{"compound": "Br₃I₃Rb₂S", "space_group": "R3m, no. 160", "system": "shear strain of +4.5% between the [0001] and [1-100] directions", "method": "GLLB-SC", "remark": "doubtful", "direction-averaged hole mass mh (harmonic mean) [m0]": 0.897}
{"compound": "Co₃O₈Zn₂", "space_group": "P6₃mc, no. 186", "system": "ε_biax = -0.5% in the (0001) plane", "method": "r²SCAN", "largest single-site spin moment (m_max) [Bohr magnetons]": 0.677, "strain energy [meV/atom]": 0.609, "average in-plane stress (tensile positive) [GPa]": -1.840}
{"compound": "Fe₃Pd₂", "space_group": "I4/mmm, no. 139", "method": "PET-OMat-S (machine-learned potential)", "mean atomic volume [A^3/atom]": 13.4}
{"compound": "arsenic trichloride (AsCl₃)", "space_group": "P2₁2₁2₁, no. 19", "method": "r²SCAN+D3(BJ)", "unit-cell parameter a [angstrom]": 4.149, "b-axis lattice constant [angstrom]": 9.408, "c [angstrom]": 11.32, "calculated density [g cm⁻³]": 2.725, "mean nearest-neighbour distance [angstrom]": 2.191, "minimum first-shell coordination distance d_min of Cl [angstrom]": 2.189, "measured": "a = 4.296 Å (221 K, X-ray diffraction, on the paper's own axes)"}
{"compound": "Ge₇Si₃", "space_group": "R3m, no. 160", "method": "PBE", "direction-averaged hole mass mh (harmonic mean) [m0]": 0.067}
{"compound": "HfO₈TiW₂", "space_group": "P2/m, no. 10", "system": "ε_biax = +2.4% in the (001) plane", "method": "PBEsol", "mean atomic volume [A^3/atom]": 11.5}
{"compound": "cubic perovskite PbMoO3", "space_group": "Pm-3m", "system": "at 2 GPa", "method": "PBE", "N(E) within ~0.2 eV of EF [states/eV per atom]": 0.397}
{"compound": "Ge₂Si₃", "space_group": "R3m, no. 160", "system": "ε_biax = +1% in the (0001) plane", "method": "PBEsol", "mean atomic volume [A^3/atom]": 21.4}
{"compound": "ClI₂Na₃", "space_group": "P-3m1, no. 164", "method": "LDA", "elastic tensor component C13 [GPa]": 19.34, "elastic tensor component C33 [GPa]": 35.67, "elastic tensor component C44 [GPa]": 17.88}
{"compound": "AlFeLa₂O₆", "space_group": "P4/mmm, no. 123", "system": "at 20 GPa", "method": "PBEsol", "N(E) within ~0.2 eV of EF [states/eV per atom]": 0.232, "spin polarization P close to the Fermi level [%]": -56.35}
{"compound": "B2 CoAl", "space_group": "Pm-3m", "method": "PBEsol", "bulk modulus B0 [GPa]": 194, "measured": "bulk modulus 162 GPa"}
{"compound": "Ge₅S₃Se₇", "space_group": "P3m1, no. 156", "system": "constrained to the Sn₅S₃Se₇ lattice", "method": "optB88-vdW", "N(E) within ~0.4 eV of EF [states/eV per atom]": 0.501}
{"compound": "niobium monotelluride (NbTe)", "space_group": "P6₃/mmc, no. 194", "method": "rVV10", "calculated energy band gap [eV]": 0.00}
{"compound": "FeAl", "space_group": "Pm-3m", "system": "-1% uniaxial strain along [001]", "method": "RPBE", "calculated energy band gap [eV]": 0.00, "measured": "unstrained FeAl (Pm-3m): band gap 0 eV (metallic, no gap)"}
{"compound": "Hf₃N₄Ti", "space_group": "Pm-3m, no. 221", "method": "PBEsol", "mean atomic volume [A^3/atom]": 11.0}
{"compound": "As₃In₃PTl", "space_group": "Amm2, no. 38", "method": "GFN1-xTB (tight binding)", "mean atomic volume [A^3/atom]": 28.3}
{"compound": "AlCr₂GaO₆", "space_group": "R3, no. 146", "method": "PET-OMat-S (machine-learned potential)", "remark": "not the ground state", "elastic tensor component C44 [GPa]": 114.4, "Poisson's ratio (Hill)": 0.273, "polycrystalline longitudinal sound velocity [km s⁻¹]": 8.383, "polycrystalline transverse sound velocity [km s⁻¹]": 4.681, "Debye temperature derived from elastic moduli [K]": 723.9}
{"compound": "GaIn₂P₃", "space_group": "Cm, no. 8", "system": "Cm ordering", "method": "WC", "remark": "doubtful: it includes the strain energy of another functional's geometry", "ΔEf [eV/atom]": -0.25}
{"compound": "Br₂K₂Na₂O", "space_group": "I4/mmm, no. 139", "method": "PBEsol", "mean atomic volume [A^3/atom]": 27.4}
{"compound": "C₂Ge₂HfSi₃", "space_group": "P3m1, no. 156", "method": "rev-vdW-DF2", "calculated density [g cm⁻³]": 5.815, "mean nearest-neighbour distance [angstrom]": 2.082, "unit-cell parameter a [angstrom]": 3.161, "c [angstrom]": 14.25, "average distance from the Hf site to the atoms in its nearest-neighbour shell [angstrom]": 2.370}
{"compound": "silicon (Si)", "space_group": "P6₃/mmc, no. 194", "method": "PBEsol", "calculated density [g cm⁻³]": 3.321, "mean nearest-neighbour distance [angstrom]": 2.676, "unit-cell parameter a [angstrom]": 2.676, "c [angstrom]": 9.060, "average Si-site bond length (12 nearest neighbors) [angstrom]": 2.709, "measured": "Si (Fd-3m): density 2328 kg/m³, or 2.328 g/cm³ (300 K, n-type)"}
{"compound": "Cu₃TaTi₂", "space_group": "P3m1, no. 156", "system": "at 10 GPa", "method": "PBE", "N(E) within ~0.2 eV of EF [states/eV per atom]": 0.987}
{"compound": "HfPtSe₃Te", "space_group": "P3m1, no. 156", "system": "ε_biax = +1% in the (0001) plane", "method": "optB88-vdW", "mean atomic volume [A^3/atom]": 26.1}
{"compound": "Se₄TiZr", "space_group": "P-4m2, no. 115", "method": "PBEsol", "calculated density [g cm⁻³]": 5.746, "mean nearest-neighbour distance [angstrom]": 2.612, "unit-cell parameter a [angstrom]": 4.497, "c [angstrom]": 6.502, "average Ti-site bond length (4 nearest neighbors) [angstrom]": 2.582}
{"compound": "manganese chromite (MnCr₂O₄)", "space_group": "F-43m, no. 216", "method": "PBEsol", "mean atomic volume [A^3/atom]": 10.4, "measured": "MnCr2O4 (Fd-3m): volume 10.72 Å³/atom (diffraction)"}
{"compound": "KLiBi2O6", "space_group": "R3", "method": "MACE-MPA-0 (machine-learned potential)", "ΔEf [eV/atom]": -1.25}
{"compound": "GeSiW", "space_group": "P3₂12, no. 153", "system": "uniaxial strain ε = -1.5% along [0001]", "method": "PBEsol", "strain energy [meV/atom]": 3.247, "tension-positive uniaxial stress [GPa]": -4.979}
{"compound": "S₄Se₂Zr₃", "space_group": "P-1, no. 2", "system": "ε_biax = +1% in the (001) plane", "method": "r²SCAN+D3(BJ)", "unit-cell parameter a [angstrom]": 6.484, "b-axis lattice constant [angstrom]": 6.484, "c [angstrom]": 7.007, "calculated density [g cm⁻³]": 4.282, "mean nearest-neighbour distance [angstrom]": 2.595, "minimum first-shell coordination distance d_min of Se [angstrom]": 2.696}
{"compound": "BaCuFeO₅Y", "space_group": "P4mm, no. 99", "system": "uniaxial strain ε = +3% along [001]", "method": "LDA", "net spin moment [μB/atom]": 0.46}
{"compound": "In₂S₂Sb₂SeTe₃", "system": "two-dimensional crystal, constrained to the Bi₂Sb₂SeS₂Te₃ lattice", "method": "PBE", "mean nearest-neighbour distance [angstrom]": 2.802, "vertical distance between the top and bottom atoms [angstrom]": 7.106, "average In-site bond length (6 nearest neighbors) [angstrom]": 2.943}
{"compound": "Ge₄SnV₃", "space_group": "P-43m, no. 215", "method": "PBEsol", "calculated density [g cm⁻³]": 4.942, "mean nearest-neighbour distance [angstrom]": 2.455, "unit-cell parameter a [angstrom]": 5.737, "average V-site bond length (4 nearest neighbors) [angstrom]": 2.418}
{"compound": "B₂SiTa₃", "space_group": "P-3m1, no. 164", "system": "uniaxial strain ε = +2.4% along [0001]", "method": "RPBE", "calculated energy band gap [eV]": 0.00}